DFT results

| Crystal | Symmetry | Case | Method | Remark | Result | experimental value |
|---|---|---|---|---|---|---|
| Sn<sub>6</sub>S<sub>5</sub>Se | Amm2 | -1% (001) biaxial strain | rev-vdW-DF2 | - | energy relative to the unstrained structure 2.049 meV/atom; mean in-plane stress σ<sub>∥</sub> (positive = tensile) -1.201 GPa | - |
| La<sub>5</sub>Sb<sub>3</sub> | P6<sub>3</sub>/mcm | - | DFT-PBEsol | - | formation energy from the elements -1.02 eV atom⁻¹ | formation enthalpy = -853.7 kJ/mol (300 K, direct-reaction isoperibol calorimetry) |
| ordered MoS<sub>0.25</sub>Se<sub>1.25</sub>Te<sub>0.5</sub> | Pm | - | PET-OMAD-S+D3(BJ) (machine-learned potential) | - | V/N 19.4 Å3/atom | - |
| cubic titanium(IV) oxide | Fm-3m | - | DFT (r2SCAN) | - | calculated direct band gap 2.205 eV | TiO2 (anatase, I41/amd): smallest direct gap = 3.5 eV |
| FeCrO<sub>3</sub> | R3c | (0001) biaxial strain, ε<sub>∥</sub> = +2%, ε<sub>⊥</sub> = 0 | SevenNet-0 (machine-learned potential) | - | energy relative to the unstrained structure 9.348 meV/atom; mean in-plane stress σ<sub>∥</sub> (positive = tensile) 7.096 GPa | - |
| B1 barium monosulfide | - | uniaxially strained by -1% along [001] | DFT-PBE | - | V/N 33.4 Å3/atom | unstrained BaS (Fm-3m): volume = 32.58 Å³/atom (diffraction) |
| GeCO<sub>4</sub> | F-43m | - | LAK | doubtful | hole effective mass (harmonic mean over directions) 1.919 m_e | - |
| InSi<sub>2</sub>VO<sub>8</sub> | I-4m2 | - | RPBE | - | formation energy from the elements -1.95 eV atom⁻¹ | - |
| FePtNi6 | P4/mmm | +0.75% uniaxial strain along [001] | DFT-PBE | - | magnetization M 0.86 Bohr magnetons per atom | - |
| Zn2PbAs | Pm | - | MACE-MPA-0 (machine-learned potential) | doubtful | V/N 22.0 Å3/atom | - |
| Ta2VSi6 | C222 | +1.5% biaxial strain in the (001) plane | DFT (LDA) | - | DOS within ~0.2 eV of E<sub>F</sub> 0.396 states/eV per atom | - |
| Pb2SnSe4 | Ama2 | - | DFT-PBE | - | hole effective mass (harmonic mean over directions) 1.244 m_e | - |
| AlVSe<sub>3</sub> | R32 | - | DFT-PBEsol | - | mass density 5.277 g/cm^3; mean NN distance 2.519 Å; cell length a 6.365 Å; lattice constant c 16.94 Å; Se-site bond length averaged over the 4 nearest neighbours 2.533 Å | - |
| SnCu<sub>4</sub>Ni | P6<sub>3</sub>mc | - | DFT-PBE | - | cell length a 4.931 Å; lattice constant c 7.736 Å | - |
| K<sub>3</sub>Cl<sub>2</sub>Br | P-3m1 | +1% (0001) biaxial strain | DFT-PBE | - | lowest ω<sub>opt</sub>(Γ) (< 0 if imaginary) 80.57 cm⁻¹ | - |
| Na2Hf3Cl8 | R-3m | - | SevenNet-0 (machine-learned potential) | - | lowest ω<sub>opt</sub>(Γ) (< 0 if imaginary) -99.03 cm⁻¹ | - |
| Zn2AsBr | R3m, rhombohedral | +2.25% [0001]/[1-100] shear strain | optB88-vdW | - | energy relative to the unstrained structure 0.285 meV/atom; shear stress 0.126 GPa | - |
| GaAl3N4 | P-43m | +1.8% shear strain between [001] and [110] | DFT-PBEsol | doubtful | hole effective mass (harmonic mean over directions) 0.683 m_e | - |
| HgZn<sub>5</sub>S<sub>3</sub>Te<sub>3</sub> | P3m1 | - | DFT-PBE | - | formation energy from the elements -0.48 eV atom⁻¹ | - |
| BiSbTe<sub>3</sub> | - | two-dimensional (2D) nanosheet | HSE06@PBE | - | ionization potential (IP) 5.37 eV | - |
| ordered Al<sub>0.5</sub>In<sub>0.5</sub>GaS<sub>3</sub> | R3 | uniaxially strained by +3% along [11-20] | DFT (LDA) | - | lattice constant c 16.54 Å; mass density 4.246 g/cm^3; mean NN distance 2.389 Å; shortest center-to-vertex distance in the In coordination polyhedron 2.499 Å; maximum distance from In to its first-shell neighbors 2.726 Å; average lateral strain -0.944 % | - |
| Zn<sub>6</sub>S<sub>3</sub>SeTe<sub>2</sub> | Pmm2 | - | DFT-PBEsol | - | effective mass of electrons 0.12 m_e | - |
| trigonal Te | P3121 | at 4.5 GPa | PBE+D3(BJ) | - | volume strain ε<sub>V</sub> -8.725 % | - |
| RhFeSi | Pnma | - | DFT-PBE | - | largest local spin magnetic moment μ<sub>spin</sub> 2.300 Bohr magnetons | - |